Calculated properties

Formula  Symmetry  Case  Theory  Remark  Result  expt.
(100)-oriented Zn2AuLaGe surface  I4mm, #107  film thickness 6.3 Å  HSE06  -  DOS near E_F (about ±0.2 eV) 0.367 states/eV per atom  -
6R-TaSe2  R3m  Ba substituting for Ta (site 2 of 2), 1 in 8  HSE06+D3(BJ)  -  DOS near E_F (about ±0.4 eV) 0.329 states/eV per atom  -
ordered HfSSe0.75Te0.25  P3m1, #156  substitutional O impurity at the S site (site 1 of 4), 1 of 12 replaced  rVV10  -  DOS near E_F (about ±0.4 eV) 0.189 states/eV per atom  -
InSbSe  Pm, #6  sheet, 1 ML  PBEsol+D3  doubtful  ionization potential 5.19 eV  -
corundum-type Ti2O3  R-3c, #167  -  r2SCAN  -  volume per atom 10.3 A^3/atom  volume 10.44 Å³/atom (diffraction)
(101)-oriented Cu2Pd3 surface  P4/mmm, #123  film thickness 10.8 Å  PBEsol  -  E_vac − E_F 4.95 eV  -
PdLi2TeO6  R3, #146  substitutional As impurity at the Te site, 1 of 4 replaced  r2SCAN  -  substitution energy 0.70 eV  -
Ni2Se3S  C2/m  sheet, 1 layer  HSE06+D3(BJ)  -  ionization potential 5.33 eV  -